First-principles data

Q: What does r²SCAN give for MgSnAs2O8 [C2/m]?
A: The mean atomic volume is 12.3 Å^3/atom.

Task: estimate the r²SCAN result for K2NiF4-type dicalcium silicate (external pressure of 4 GPa).
Answer: mean atomic volume 10.4 Å^3/atom
As measured, Ca2SiO4 (P21/c) at ambient pressure has a volume of 12.37 Å³/atom (diffraction).

Task: estimate the HSE06 result for N8Si3Sn3 [C2] (uniaxial strain ε = +1% along [001]).
Answer: mean atomic volume 12.0 Å^3/atom

Q: What does rVV10 give for iodine [I4/mmm]?
A: The mean atomic volume is 39.8 Å^3/atom.
Measurements on I (Cmce) find a volume of 42.63 Å³/atom (diffraction).

Q: What does optPBE-vdW give for BaNdPt4 [F-43m]?
A: The mean atomic volume is 21.0 Å^3/atom.

Q: What does rev-vdW-DF2 give for Ga2InSe2Te [P3m1] (biaxial ε∥ = +1%, (0001) plane)?
A: The mean atomic volume is 28.8 Å^3/atom.

Task: estimate the r²SCAN result for CrGa2O8Te [Cmmm] (biaxial ε∥ = +1.2%, (001) plane).
Answer: mean atomic volume 10.4 Å^3/atom

Task: estimate the PET-MAD-S 1.6 (machine-learned potential) result for CaN2Zr [I-42d].
Answer: mean atomic volume 16.7 Å^3/atom

Q: What does r²SCAN+rVV10 give for NbPdSe6Ta [Cm]?
A: The mean atomic volume is 22.3 Å^3/atom.

Task: estimate the r²SCAN result for Pd3Zn [P6_3/mmc].
Answer: mean atomic volume 14.6 Å^3/atom

Task: estimate the r²SCAN result for As2In3NaSe2 [P-4m2].
Answer: mean atomic volume 29.6 Å^3/atom

Q: What does SevenNet-0 (machine-learned potential) give for FeTiAs [P-62m] (remark: doubtful: it relaxed to a cell whose proportions differ from the given one's by over 8%)?
A: The mean atomic volume is 13.5 Å^3/atom.

Q: What does PBEsol give for CoHfInTi [P4mm]?
A: The mean atomic volume is 16.8 Å^3/atom.

Task: estimate the r²SCAN result for O8V3W [Cmmm] (biaxial ε∥ = -1%, (001) plane).
Answer: mean atomic volume 10.2 Å^3/atom

Task: estimate the PBEsol result for AsBi2Cu6N [Fm-3m].
Answer: mean atomic volume 16.1 Å^3/atom

Q: What does HSE06 give for Br6Hg3Se2Zr [P2_1/c]?
A: The mean atomic volume is 32.3 Å^3/atom.
In the lab, it shows a volume of 29.88 Å³/atom (diffraction).

Q: What does SevenNet-0 (machine-learned potential) give for CuFeGa2 [P4/mmm]?
A: The mean atomic volume is 13.0 Å^3/atom.

Task: estimate the r²SCAN result for EuMnAlIn2 [P4/mmm] (remark: doubtful).
Answer: mean atomic volume 24.2 Å^3/atom

Task: estimate the SevenNet-l3i5 (machine-learned potential) result for vacancy-ordered double perovskite Br6Rb2Se [Fm-3m] (uniaxial strain ε = -1.2% along [111]).
Answer: mean atomic volume 35.5 Å^3/atom

Q: What does r²SCAN+D4 give for C4O2Se4 [P2_1/c]?
A: The mean atomic volume is 19.2 Å^3/atom.

Q: What does r²SCAN give for Hg6Zn4Se2TeS7 [Pm]?
A: The mean atomic volume is 24.9 Å^3/atom.

Q: What does Stillinger-Weber (force field) give for Cd5Hg2Se7 [R3m]?
A: The mean atomic volume is 27.8 Å^3/atom.

Task: estimate the PET-OMat-S (machine-learned potential) result for Fe6NiGe [P4/mmm] (remark: doubtful: it relaxed to a cell whose proportions differ from the given one's by over 8%).
Answer: mean atomic volume 11.7 Å^3/atom

Q: What does PBEsol give for zinc diphosphide [R3m] (biaxial ε∥ = -0.5%, (11-20) plane)?
A: The mean atomic volume is 15.3 Å^3/atom.
In experiments on unstrained ZnP2 (P41212), the volume is 19.99 Å³/atom (diffraction).